Computed values

[linear response in r²SCAN] Ra3Au2 (P4/mbm): e-ph coupling parameter λ from the r²SCAN meta-GGA = 0.22
[PBEsol, Reuss's bound at 300 K] hafnium tin carbide MAX phase: Reuss-averaged bulk modulus at room temperature (PBEsol) = 143.8 GPa [experiment: bulk modulus 169 GPa (211 MAX phase, hexagonal, powder, 300 K, high-pressure energy-dispersive XRD in DAC)]
[r²SCAN] BaInGe (#156): V/N = 32 Å3/atom
[HSE] defect chalcopyrite HgAl₂Te₄: calculated bandgap = 1.9 eV
[r²SCAN] TaNbS8 (Cc): calculated bandgap = 1.1 eV
[r²SCAN] SrLaPt₂Sb₂ (#194): calculated bandgap = 0.0 eV
[r²SCAN+rVV10] LiAlCl4 (I-4): density = 1.96 g cm⁻³, cohesive energy = 3.72 eV atom⁻¹
[r²SCAN] NaNb₄O₆ (#123): V/N = 13 Å3/atom